Measurements on In2Ge2O7 (C2/m) find a band gap of 4.43 eV. HSE gives monoclinic indium germanate a theoretical band gap of 3.89 eV.

vdW-DF-cx gives BaScAgSe3 (Cmcm) a theoretical band gap of 0.90 eV.

When Mg0.5Zn0.5 (phase not stated) is measured, the band gap is 0 eV (metallic, no gap). r²SCAN predicts that ordered Mg0.5Zn0.5 (No. 65) has a theoretical band gap of 0.00 eV.

r2SCAN+D3(BJ) predicts that Hf3S2Se2Te2 (P3m1) (-2.25% biaxial strain in the (0001) plane) has a theoretical band gap of 0.00 eV.

Experimentally, TiAl (P4/mmm) has a band gap of 0 eV (metallic, no gap). HSE12 predicts that TiAl (titanium aluminide) (No. 227) has a theoretical band gap of 0.00 eV.

HSE predicts that Na2LiInBr2Cl4 (No. 1) (under uniaxial strain of +1.6% in the [100] direction, other dimensions fixed) has a theoretical band gap of 4.61 eV.

r2SCAN+rVV10 gives MnNi2O6 (P-31m) (remark: doubtful) a theoretical band gap of 1.02 eV.

LAK gives Ti4ZnC2Sb (No. 187) (lattice parameters set to Ti4AuC2Sb values) a theoretical band gap of 0.00 eV.

DD-r2SCANH predicts that IF3 (iodine trifluoride) (No. 36) has a theoretical band gap of 4.85 eV.

LDA gives CsLiTe (P4/nmm) a theoretical band gap of 2.04 eV.

DD-r2SCANH predicts that ordered Mg0.75Hg0.25S (No. 215) has a theoretical band gap of 3.55 eV.

As measured, AlAs (F-43m) has a band gap of 2.16 eV. rSCAN predicts that NiAs-type aluminum arsenide (No. 194) has a theoretical band gap of 0.00 eV.

HISS+SOC predicts that W2Nb (No. 63) (-2.4% equibiaxial strain in (100)) has a theoretical band gap of 0.00 eV.

AM05 predicts that ordered Zn0.4Cd0.6S0.6Se0.4 (No. 160) has a theoretical band gap of 0.51 eV.

HSE gives In2Ga2AsP3 (R3m) (at 2 GPa) a theoretical band gap of 0.79 eV.

DD-r2SCANH+SOC gives CaGaH5 (No. 4) (+3% equibiaxial strain in (001)) a theoretical band gap of 4.38 eV.